{"formula": "Rh2O3(II)-type gallium oxide", "experiment": "Ga2O3 (C2/m): refractive index = 1.92 (at 589 nm); Ga2O3 (β, C2/m): electronic permittivity = 3.53", "xc": "DFT-PBE", "lowest optical phonon at the zone centre (negative if imaginary) [cm⁻¹]": 127.3, "mean electronic relative permittivity": 4.773, "long-wavelength refractive index (mean over directions)": 2.185}
{"formula": "PtCdSeTe", "sg": "P4/mmm", "xc": "r2SCAN+SOC", "formation energy [eV/atom]": -0.25}
{"formula": "alpha-tungsten trioxide", "sg": "P4/ncc", "experiment": "WO3 (P21/c): electron mass = 0.9 m_e (298 K, approximate value)", "xc": "WC", "mean electron effective mass [m_e]": 0.25}
{"formula": "CrVO4-type PVO4", "case": "ferromagnetic (001) sheets with alternating magnetization", "experiment": "PVO4 (Cmcm): ordered moment = 0.8 μB (for V, 2 K, neutron powder diffraction)", "xc": "DFT-r2SCAN", "largest spin moment on one atom [μB]": 1.855, "energy relative to the ferromagnetic start [meV per V atom]": -28.45}
{"formula": "CdGe2I6", "sg": "P-3m1", "xc": "HSE06@PBE", "theoretical band gap [eV]": 2.52}
{"formula": "Cu3Pd3CoMn", "sg": "Pmm2", "xc": "DFT-PBE", "theoretical band gap [eV]": 0.00}
{"formula": "MnCoPt3Fe3", "sg": "P-4m2", "xc": "PET-OMat-S (machine-learned potential)", "formation energy [eV/atom]": -0.16}
{"formula": "VTaNb2O8", "sg": "Cmm2", "xc": "DFT-PBEsol", "remark": "not the ground state", "net magnetic moment [μB/atom]": 0.26}